{"formula": "Cd3Te2S", "sg": "P3m1, #156", "xc": "AMSET without the carriers' screening of phonons (r2SCAN's bands fitted to HSE06's, with spin-orbit coupling)", "Fröhlich scattering fraction for electrons in the impurity-free crystal at 600 K [%]": 97, "ratio of the maximum n-type power factor along the best axis to the worst-axis power factor at the same carrier concentration (AMSET, 600 K)": 1.1, "(S²σ)_max along the best-performing axis (n-type, T = 600 K, AMSET) [μW/(cm K²)]": 3.9, "electrical conductivity σ calculated with AMSET for 10¹⁹ cm⁻³ electron doping at 600 K [S/cm]": 160, "AMSET-calculated mobility at 600 K for an electron concentration of 10¹⁹ cm⁻³ [cm²/(V s)]": 100}
{"formula": "In3AlO6", "sg": "R3, #146", "case": "temperature: 300, mass of: In, mass: 27.0", "xc": "Boltzmann equation in r2SCAN, with In's mass set to 27", "coherence fraction κC/(κP + κC) at room temperature from r2SCAN BTE calculations with one element's mass modified [%]": 3.88, "four-phonon contribution to the total scattering rate of heat-carrying phonons at room temperature with one element's mass modified (BTE, r2SCAN) [%]": 3.1, "phonon MFP at 50% κL accumulation at room temperature from the r2SCAN BTE with the atomic mass of one element modified [nm]": 43.9, "κL along a at room temperature (BTE, r2SCAN, one element's mass modified) [W m⁻¹ K⁻¹]": 15.03, "κL along b at room temperature (r2SCAN, phonon BTE, modified mass for one element) [W m⁻¹ K⁻¹]": 15.03, "κL along c at room temperature (r2SCAN BTE, mass of one atomic species changed) [W m⁻¹ K⁻¹]": 13.50}
{"formula": "Mo3N2", "sg": "C2/m, #12", "xc": "rev-vdW-DF2", "net magnetization [Bohr magnetons per atom]": 0.00}
{"formula": "Tm3Fe2Ge3", "sg": "Cmcm, #63", "xc": "DFT-PBEsol", "remark": "4f moments left out; the magnetic order is undecided", "maximum local magnetic moment [Bohr magnetons]": 0.95, "net magnetization [T]": 0.00, "magnitude of the spin polarisation P at the Fermi energy [%]": 0.00, "ferromagnetic stabilization energy relative to the lowest competing magnetic order [meV per magnetic atom]": -4}
{"formula": "Ruddlesden–Popper Sr3Ti2O7", "sg": "I4/mmm", "case": "(110) surface", "xc": "r2SCAN+rVV10", "E_surf [J/m2]": 1.29}
{"formula": "Ti2Ge", "sg": "P-62m", "xc": "r2SCAN+rVV10", "photon-energy span of the hyperbolic band [eV]": 0.00, "chroma C*": 10, "L* value": 73, "a* (redness/greenness)": 10, "b* value": 2, "lowest principal plasma energy [eV]": 1.66}
{"formula": "pyrite CuS2", "xc": "DFT (r2SCAN)", "superconducting gap variation over the Fermi surface (r2SCAN) [%]": 27, "ξ_clean [nm]": 303, "defect-free London length λL with the r2SCAN functional [nm]": 55, "r2SCAN-calculated λ × mean-squared phonon energy [meV²]": 271, "logarithmic moment ω_log of the Eliashberg spectral function at the r2SCAN level [meV]": 17.9}
{"formula": "Sr2InTaO6", "sg": "I4/m", "xc": "DFT (r2SCAN)", "mean atomic volume [Å^3/atom]": 13.4, "experimental value": "volume 13.68 Å³/atom (diffraction)"}
{"formula": "ZrSiO4", "sg": "I41/amd", "case": "temperature: 300, grain: 20", "xc": "Boltzmann equation in PBEsol", "average lattice thermal conductivity at room temperature from the Boltzmann transport equation (PBEsol) [W m⁻¹ K⁻¹]": 20.55, "lattice thermal conductivity along the least conductive direction at room temperature (BTE, PBEsol) [W m⁻¹ K⁻¹]": 19.23, "max/min anisotropy ratio of κ_lat at room temperature from Boltzmann transport calculations using the PBEsol functional": 1.20, "mean relative phonon linewidth at room temperature (BTE, PBEsol) [%]": 0.94, "ratio of off-diagonal to total phonon thermal conductivity at room temperature in a PBEsol BTE calculation [%]": 2.09, "average lattice thermal conductivity for a grain size of 20 nm at room temperature (BTE, PBEsol) [W m⁻¹ K⁻¹]": 7.19, "experimental value": "thermal conductivity 5.02 W/(m K) (zircon, ceramic, 298 K)"}
{"formula": "zinc blende MgS", "xc": "DD-r2SCANH", "calculated electronic band gap [eV]": 5.69}
{"formula": "SrLaMnNbO6", "sg": "Pc, #7", "xc": "r2SCAN, quasi-harmonic to first order", "r²SCAN orientation-averaged coefficient of linear thermal expansion at room temperature [ppm/K]": 8.5, "average linear thermal expansion coefficient from 300 to 1000 K calculated with r2SCAN [ppm/K]": 9.5, "r2SCAN-calculated mean Grüneisen constant at room temperature": 1.41, "(∂P/∂T)_V at room temperature (r2SCAN) [MPa/K]": 3.64}
{"formula": "In2BiSb", "sg": "I-42d", "xc": "DFT (r2SCAN)", "photon-energy span of the hyperbolic band [eV]": 0.00, "chroma C*": 3, "L* value": 68, "a* (redness/greenness)": 3, "b* value": 2, "α_sol (flat surface) [%]": 57}
{"formula": "Hf4Fe2In5", "sg": "P2/m", "xc": "DFT (r2SCAN)", "E_form [eV per atom]": -0.25}
{"formula": "TiTaNi6", "sg": "P-6m2, #187", "xc": "DFT (r2SCAN)", "density [g cm⁻³]": 10.30, "energy relative to the most stable decomposition products [meV per atom]": 11, "cohesive energy per atom [eV per atom]": 5.46, "total DOS at the Fermi energy [per eV per atom]": 0.43}
{"formula": "BaHgIn", "sg": "Imm2, #44", "xc": "DFT (r2SCAN)", "net magnetization [Bohr magnetons per atom]": 0.00}
{"formula": "Be2TeS", "sg": "I-42d, #122", "xc": "PBEsol, with HSE06's band energies", "electron mobility weighted by the density-of-states effective mass to the power 3/2 [cm²/(V s)]": 180, "hole mobility weighted by the density-of-states effective mass to the power 3/2 [cm²/(V s)]": 120, "μp in the basal plane of a uniaxial (tetragonal, trigonal or hexagonal) crystal [cm²/(V s)]": 190, "electron mobility along the c axis of a tetragonal, trigonal or hexagonal crystal [cm²/(V s)]": 310, "ambipolar mobility [cm²/(V s)]": 313}
{"formula": "Ca3NiMnO6", "sg": "R-3c, #167", "xc": "DFT (r2SCAN)", "shear modulus [GPa]": 80, "Young's modulus of elasticity [GPa]": 200}
{"formula": "Nd2Mn3Sb4S12", "sg": "P-1, #2", "xc": "DFT (r2SCAN)", "remark": "4f levels left out", "calculated electronic band gap [eV]": 1.21}
{"formula": "V2Fe3Si", "sg": "I41/amd, #141", "xc": "r2SCAN, from the optical spectrum", "plasma frequency of the conduction electrons [eV]": 2.96}
{"formula": "MgZn3O4", "sg": "Pmn21, #31", "case": "temperature: 300", "xc": "DFT (r2SCAN)", "r2SCAN BTE lattice thermal conductivity along c at room temperature [W m⁻¹ K⁻¹]": 30.19}
{"formula": "ilmenite-type ZnSnO3", "sg": "R-3, #148", "case": "temperature: 300, mass of: Sn, mass: 72.6", "xc": "Boltzmann equation in r2SCAN, with Sn's mass set to 72.6", "coherence fraction κC/(κP + κC) at room temperature from r2SCAN BTE calculations with one element's mass modified [%]": 5.00, "four-phonon contribution to the total scattering rate of heat-carrying phonons at room temperature with one element's mass modified (BTE, r2SCAN) [%]": 14.0, "phonon MFP at 50% κL accumulation at room temperature from the r2SCAN BTE with the atomic mass of one element modified [nm]": 40.6, "κL along a at room temperature (BTE, r2SCAN, one element's mass modified) [W m⁻¹ K⁻¹]": 7.85, "κL along b at room temperature (r2SCAN, phonon BTE, modified mass for one element) [W m⁻¹ K⁻¹]": 7.85, "κL along c at room temperature (r2SCAN BTE, mass of one atomic species changed) [W m⁻¹ K⁻¹]": 5.61}
{"formula": "CaLa4Mo2O12", "sg": "P-1", "xc": "r2SCAN+U", "net magnetization [Bohr magnetons per atom]": 0.00}
{"formula": "Ba5GeBr5", "sg": "C2/m, #12", "xc": "DFT (r2SCAN)", "root-mean-square band velocity at EF [10⁵ m/s]": 4.22, "ħω_p,a [eV]": 1.80, "b-axis plasma frequency [eV]": 2.20, "ωp,c [eV]": 1.82}
{"formula": "Cu2ZnSiSeS3", "sg": "P1, #1", "xc": "DD-r2SCANH with spin-orbit coupling", "Eg^dir − Eg (DD-r2SCANH) [eV]": 0.00}